## Np in P4/nmm, +2.4% biaxial strain parallel to (001)
r2SCAN+SOC results
cell volume per atom: 18.7 Å^3/atom
lab value: unstrained Np (Pnma): volume = 19.22 Å³/atom (diffraction)

## defect chalcopyrite HgIn2Se4
PBEsol+D3 results
cell volume per atom: 27.3 Å^3/atom
lab value: volume = 28.00 Å³/atom (diffraction)